DFT results

Within r²SCAN0, nickel(II) bromide [#166] is found to have a largest local magnetic moment (spin contribution) of 1.659 μB. In the lab, it shows an ordered moment of 2 μB (CdCl2 type, for Ni).
AlIn$_3$O$_6$ [#146] (+1% biaxial strain parallel to (11-20)) was studied in MACE-MPA-0 (machine-learned potential), where its atomic volume equals 12.0 Å³ per atom.
Within DFT-PBE, Ru$_2$TaTi [#123] is found to have a ΔE$_f$ of -0.56 eV per atom.
Within DFT-PBEsol, Al$_5$Ga$_3$N$_8$ [#8] (-1% biaxial strain parallel to (001)) is found to have an atomic volume of 10.7 Å³ per atom.
Cr2Cl5 [C2/c] was studied in MACE-MPA-0 (machine-learned potential), where its ΔE$_f$ equals -1.03 eV per atom.
copper aluminate spinel was studied in DFT-PBEsol, where its density ρ equals 4.565 g/cm^3, its mean nearest-neighbour (NN) spacing equals 1.918 Å, its unit-cell parameter a equals 8.084 Å and its mean Cu-site bond distance (CN = 4) equals 1.949 Å. As measured, it has a density of 4.625 g/cm³ (spinel, X-ray density) and a = 8.078 Å (spinel).
Within DFT-PBEsol, lanthanum hexaboride [#221] (-1% biaxial strain parallel to (111)) is found to have an atomic volume of 9.9 Å³ per atom. When unstrained LaB6 (Pm-3m) is measured, the volume is 10.26 Å³/atom (diffraction).
LaYIn2O6 [P3m1] was studied in DFT-PBEsol, where its direction-averaged hole mass m$_h$ (harmonic mean) equals 4.922 m0.
Within DFT-PBEsol, MnCoPtNi5 [Immm] is found to have a density of states N(E) averaged over approximately E$_F$ ± 0.4 eV of 1.252 states/eV per atom, a spin polarisation near the Fermi level of -41.78 % and a largest local magnetic moment (spin contribution) of 3.278 μB.
Within Tersoff (force field), C$_5$Si [#156] (+0.75% biaxial strain parallel to (0001)) (remark: doubtful: it relaxed to a cell whose proportions differ from the given one's by over 8%) is found to have an atomic volume of 8.5 Å³ per atom.
TaSiC$_2$ [#25] was studied in DFT-PBEsol (remark: doubtful: it includes the strain energy of another functional's geometry), where its ΔE$_f$ equals 0.44 eV per atom.
Within MACE-MPA-0 (machine-learned potential), YNiSb [F-43m] is found to have an atomic volume of 21.6 Å³ per atom. In experiments on it, the volume is 20.96 Å³/atom (diffraction).